rev-vdW-DF2 predicts that TaSi2C3 [P3m1] has a density of 6.729 g/cm³, a mean distance to the nearest neighbour of 1.869 Å, a lattice constant a of 2.865 Å, a lattice constant c of 9.481 Å and a mean distance from the Ta site to its first shell of neighbours of 2.203 Å.
rev-vdW-DF2 predicts that Cu2TlS2 [I4/mmm] has an energy of formation of -0.35 eV per atom.
DFT-r2SCAN gives Ta6NbC7 [Immm] ((010) biaxial strain, ε = -2%) a volume of 10.7 Å³ per atom.
HSE06@PBE gives octalithium silicate (Li8SiO6) [P63cm] (shear strain of +3% between the [11-20] and [1-100] directions) a calculated band gap of 6.31 eV.
DFT-PBE gives Sn2GeC5 [P3m1] a density of states within about 0.4 eV of the Fermi level of 0.153 states/eV per atom.
DFT-PBE gives Ta2V3CN4 [P3m1] ((10-10) biaxial strain, ε = +2.4%) a density of states within about 0.2 eV of the Fermi level of 0.400 states/eV per atom, an energy relative to the unstrained cell of 24.50 meV/atom and a mean in-plane stress, positive in tension of 16.09 GPa.
PET-OMat-S (machine-learned potential) predicts that La2Ag2ZnSn [Pc] has a volume of 25.4 Å³ per atom.
DFT-PBE predicts that Pd3Nb2Se8 [Pbam] (at 6 GPa) (remark: doubtful: the gap is so narrow that the bands may be inverted) has a mean electron mass of 0.45 electron masses.
As measured, CdCO3 (R-3c) has a volume of 11.39 Å³/atom (diffraction). DFT-PBEsol gives calcite-type cadmium carbonate a volume of 11.5 Å³ per atom.
PET-OMAD-S (machine-learned potential) gives TaNbRu2 [P4/mmm] an elastic constant C44 of 66.51 GPa.
CHGNet 0.3.0+D3(BJ) (machine-learned potential) gives ordered MoTe0.5S1.5 [Cm] (+3% strain along [001], no Poisson relaxation) an energy relative to the unstrained cell of 7.057 meV/atom and a uniaxial stress, positive in tension of 4.066 GPa.
optB88-vdW predicts that a nanosheet of SnMoSe3Te has a calculated band gap of 0.00 eV.
DFT-r2SCAN gives PdAuAg6 [P4/mmm] ((001) biaxial strain, ε = -1.6%) a strain normal to the (001) plane of 2.272 %.
DFT (LDA) gives AlInGa6P2As6 [Cm] a lattice constant a of 13.76 Å, a lattice constant b of 7.931 Å, a lattice constant c of 7.947 Å, a density of 5.022 g/cm³, a mean distance to the nearest neighbour of 2.401 Å and a β of the conventional cell of 125.2 °.
DFT-PBE gives SiGe [P63/mmc] a density of states within about 0.2 eV of the Fermi level of 0.365 states/eV per atom.
DFT-PBE predicts that AuAgPdSn [P3m1] (remark: doubtful) has a mean Fermi velocity of 7.124 10⁵ m/s.